1. V3CrRu4 in Im-3m: r²SCAN (remark: doubtful) cell volume per atom 13.5 Å3/atom
2. Hf2Ti2In in Immm: LDA (remark: doubtful: it includes the strain energy of another functional's geometry) ΔH_mix relative to Ti4In (Immm) and Hf4In (Immm) -0.353 meV per atom
3. KIrS2 in R3m, +1.5% axial strain in the [0001] direction: HSE minimum optical phonon frequency ω_min at the Γ point (imaginary modes negative) 97.95 cm⁻¹
4. SrLa in P-3m1: r²SCAN-L (remark: doubtful) avg. Fermi velocity v_F 1.837 10⁵ m/s
5. Al5As2P3 in R3m, -0.75% biaxial strain in the (0001) plane: HSE cell volume per atom 21.2 Å3/atom
6. CaZrCo2 in P4/mmm, constrained to the CaZrIr2 lattice: HSE12 calculated band gap 0.00 eV
7. B2 NiMn in Pm-3m, +4.5% axial strain in the [001] direction: rMS-RPBEl cell volume per atom 12.4 Å3/atom [lab value: unstrained NiMn (Pm-3m): volume 13.23 Å³/atom (diffraction)]
8. AgSn5 in Cmmm: LDA N(E) within ~0.2 eV of E_F 0.489 states/eV per atom
9. Na4BaAs2 in R-3m: vdW-DF-cx calculated lowest direct bandgap 0.627 eV
10. LaNi2PN in Cmcm: r²SCAN N(E) within ~0.4 eV of E_F 0.622 states/eV per atom, highest zone-center phonon frequency of the computed cell 490.7 cm⁻¹
11. HfTa3Ti6Ir2 in R3m: r²SCAN cell volume per atom 17.0 Å3/atom
12. La2ZnHg5Si2 in Amm2: SevenNet-0 (machine-learned potential) ΔE_f -0.26 eV atom⁻¹
13. NaAl2S3I in Cm: LDA (remark: doubtful) hole effective mass (harmonic mean over directions) 0.739 m_e
14. reidite (ZrSiO4) in I41/a, at 5 GPa: r²SCAN minimum optical phonon frequency ω_min at the Γ point (imaginary modes negative) 206.2 cm⁻¹, average high-frequency dielectric constant 4.213, polarization-averaged long-wavelength refractive index 2.053, optical anisotropy Δn (n_e − n_o) -0.007 [lab value: ZrSiO4 (phase not stated) at ambient pressure: electronic permittivity 3.8 (from refractive index squared); ZrSiO4 (zircon, I41/amd) at ambient pressure: refractive index 1.923 (at 589 nm, approximate), size of the birefringence 0.059 (high-type zircon)]
15. ordered In0.75Ga0.25P0.25Sb0.75 in R3m: r²SCAN+D4 cell volume per atom 30.8 Å3/atom
16. BaLuPd2Ga2 in P-3m1: r²SCAN calculated density 8.023 g/cm³, average nearest-neighbour interatomic distance 2.822 Å, cell parameter a 4.505 Å, c lattice constant 7.827 Å, mean bond length between the Lu site and its 12 nearest neighbours 2.976 Å
17. ScNbO4 in Cmc21, +1.6% biaxial strain in the (001) plane: HSE minimum optical phonon frequency ω_min at the Γ point (imaginary modes negative) 28.17 cm⁻¹
18. ordered SrAuP0.5As0.5 in P-6m2: PET-OMat-S (machine-learned potential) (remark: without LO-TO splitting) maximum zone-center phonon frequency (no LO-TO splitting) 171 cm⁻¹
19. CaRuZn2 in P4/mmm: PET-OMAD-S (machine-learned potential) ΔE_f -0.07 eV atom⁻¹
20. ordered Mo0.75W0.25O3 in Cm, biaxial ε_∥ = -2.4%, (001) plane: GGA-PBEsol (remark: without LO-TO splitting) maximum zone-center phonon frequency (no LO-TO splitting) 1045 cm⁻¹
21. BAl4N2As3 in I-4m2: HSE N(E) within ~0.2 eV of E_F 0.082 states/eV per atom
22. ordered SnS0.25Se0.25Te0.5 in Pmm2: vdW-DF-C09 calculated band gap 0.00 eV
23. post-perovskite calcium stannate: r²SCAN Voigt–Reuss–Hill shear modulus 79.01 GPa, E_Hill 201.6 GPa, Poisson's ratio (Hill) 0.276, polycrystalline longitudinal sound velocity 6.750 km s⁻¹, transverse wave speed c_T in a polycrystalline solid 3.756 km s⁻¹ [lab value: CaSnO3 (Pnma): shear modulus 89.3 GPa (powder, ultrasonic interferometry); CaSnO3 (orthorhombic, Pnma): longitudinal speed of sound 6.97 km/s (polycrystal), transverse speed of sound 4.02 km/s (polycrystal)]
24. Ga2AlN2P in Imm2, (100) biaxial strain, ε_∥ = +1.5%, ε_⊥ = 0: r²SCAN+D4 E_strain 7.011 meV per atom, mean in-plane stress σ_∥ (positive = tensile) 5.479 GPa
25. Sr3Zn2P4 in C2/m: PET-MAD-S 1.6 (machine-learned potential) Voigt–Reuss–Hill shear modulus 36.62 GPa, E_Hill 90.05 GPa, Poisson's ratio (Hill) 0.230, polycrystalline longitudinal sound velocity 4.994 km s⁻¹, transverse wave speed c_T in a polycrystalline solid 2.959 km s⁻¹, θ_D from elastic constants 343.9 K
26. NbAuLi in Cmme, at 6 gigapascals: GGA-PBEsol minimum optical phonon frequency ω_min at the Γ point (imaginary modes negative) 49.65 cm⁻¹
27. CaBi2 in Cmcm: r²SCAN ΔE_f -0.62 eV atom⁻¹
28. Sc3Pd2Au in P4/mmm: MACE-MPA-0 (machine-learned potential) Voigt–Reuss–Hill shear modulus 33.45 GPa, E_Hill 89.47 GPa, single-crystal elastic constant C11 127.6 GPa, single-crystal elastic constant C12 74.42 GPa, single-crystal elastic constant C13 75.21 GPa, single-crystal elastic constant C33 121.2 GPa
29. InTaO4 in I41/a: HSE (remark: without LO-TO splitting) maximum zone-center phonon frequency (no LO-TO splitting) 812 cm⁻¹ [lab value: InTaO4 (P2/c): highest zone-centre phonon 829 cm⁻¹ (powder, Raman scattering)]
30. LiTaTe2 in P6_3/mmc: HSE calculated lowest direct bandgap 1.242 eV
31. CdB2O4 (cadmium metaborate) in Cccm: PBEsol0+SOC calculated lowest direct bandgap 5.562 eV
32. tolovkite (IrSbS) in P2_13: r²SCAN+D3(BJ) cell volume per atom 18.4 Å3/atom [lab value: IrSbS (Pca21): volume 18.23 Å³/atom (diffraction)]